In the lab, AsGa (F-43m) shows a volume of 22.59 Å³/atom (diffraction). When zinc blende AsGa (F-43m) is calculated with PBE+D3(BJ), the atomic volume is 22.9 Å³/atom.

Measurements on CuNaSe (P4/nmm) find a volume of 19.11 Å³/atom (diffraction). When tetragonal CuNaSe (P4/nmm) is calculated with RPBE, the atomic volume is 20.7 Å³/atom.

We ran PBE on Li2BC2 (I4/mmm) and found that its atomic volume is 9.8 Å³/atom.

We ran PBEsol on RuCuAl4 (Cmmm) (-1% biaxial strain in the (100) plane) and found that its atomic volume is 13.7 Å³/atom.

When rhombohedral HgMgSe2 (R3m) (under biaxial strain of +0.8% in the (0001) plane) is calculated with vdW-DF-C09, the atomic volume is 28.1 Å³/atom.

When orthorhombic O6Si2Zr (C222) (at a pressure of 3 GPa) is calculated with rigid-ion Morse (force field), the atomic volume is 17.2 Å³/atom.

In the lab, GaN (P63mc) at ambient pressure shows a volume of 11.52 Å³/atom (diffraction). When GaN (P63/mmc) (at 1.5 GPa) is calculated with LDA, the atomic volume is 14.1 Å³/atom.

We ran PBE on SnPbSi6 (R3m) and found that its atomic volume is 24.3 Å³/atom.

When monoclinic Mg3N4Sr3 (P2/m) is calculated with PBEsol, the atomic volume is 18.2 Å³/atom.

We ran PBE on Sn2GeSiO8 (Pmmm) (-1.6% uniaxial strain along [100]) and found that its atomic volume is 10.8 Å³/atom.

Measurements on unstrained La2O3 (Ia-3) find a volume of 18.62 Å³/atom (diffraction). When hexagonal La2O3 (P-3m1) (under biaxial strain of -0.5% in the (0001) plane) is calculated with PBE+D3(BJ), the atomic volume is 16.4 Å³/atom.

When TaNbC2 (P-6) is calculated with WC, the atomic volume is 12.0 Å³/atom.

When monoclinic GeN8Si5 (Pm) is calculated with PET-OMat-S (machine-learned potential), the atomic volume is 10.9 Å³/atom.

In experiments on ClCu (P63mc), the volume is 21.25 Å³/atom (diffraction). We ran PBE+D3 on wurtzite ClCu (P63mc) and found that its atomic volume is 19.3 Å³/atom.

Measurements on HfO4Si (I41/amd) find a volume of 10.73 Å³/atom (diffraction). When tetragonal HfO4Si (P-4m2) is calculated with PBE, the atomic volume is 10.4 Å³/atom.

We ran PET-OMat-S (machine-learned potential) on hexagonal La2MgP2Te (P-6m2) and found that its atomic volume is 34.4 Å³/atom.